Calculated properties

formula  space group  method  volume per atom [Å^3/atom]  lab value
Cs2PdI4  #123  r2SCAN+rVV10  49.0  -
Tl2TiF6  P-3m1  r2SCAN meta-GGA  16.1  -
Y2NiO4  #139  r2SCAN meta-GGA  11.9  -
Th3Ir3Pd2  #63  r2SCAN meta-GGA  21.0  -
NaVTeO6  #143  DFT (PBEsol)  12.9  -
TlMnRhSe3  #160  r2SCAN meta-GGA  23.4  -
ScSeBr  #156  r2SCAN+rVV10  26.6  -
orthorhombic perovskite CaCrO3  -  r2SCAN+U  10.5  -
Mn9O8Cl2  #166  r2SCAN+U  12.6  -
TaFeAs  #62  DFT (PBE)  14.0  -
Co2ZrPb  Fm-3m  DFT (PBE)  16.2  -
Rb3Ru2Br9  #160  r2SCAN meta-GGA  31.2  -
Ta10V2O7  #38  DFT (PBE)  13.4  -
Ba4Fe2Te4I5  I4/m  r2SCAN+rVV10  37.7  -
K2NiF4-type K2FeF4  -  r2SCAN+rVV10  15.6  -
Ba2FeReO6  #139  r2SCAN+U  13.4  -
FeO2 (iron dioxide)  #122  HSE06 hybrid DFT  15.3  FeO2 (P1): volume 14.21 Å³/atom (diffraction)
Cu2ZnSiSe4  I-4  DFT (PBE)  21.8  -
K2TiAt2I4  #128  r2SCAN+rVV10  39.3  -
RbICl  #139  DFT (PBE)  56.0  -
MnTcBr6  P-31m  r2SCANh  31.8  -
cubic spinel zinc thioaluminate  -  HSE06+D3  17.3  volume 17.88 Å³/atom (diffraction)
AlOF  P3m1  r2SCAN+D4  10.7  -
LiGa4  #87  DFT (PBE)  17.5  -
CuGaF6  #155  DFT (PBE)  12.4  -
VNiSb2  #51  r2SCAN meta-GGA  19.0  -
GdZn3P3  P63/mmc  r2SCAN meta-GGA  19.5  -
MgBe2Se3  Cmc21  r2SCAN+rVV10  19.8  -
Na7Re2N7  #1  r2SCAN meta-GGA  16.6  -
NaCaPd6Ge  #160  r2SCAN meta-GGA  17.6  -
LiIrB  Fddd  DFT (PBE)  12.3  volume 12.21 Å³/atom (diffraction)
Cu3Cd2Sn  P63/mmc  r2SCAN meta-GGA  16.5  -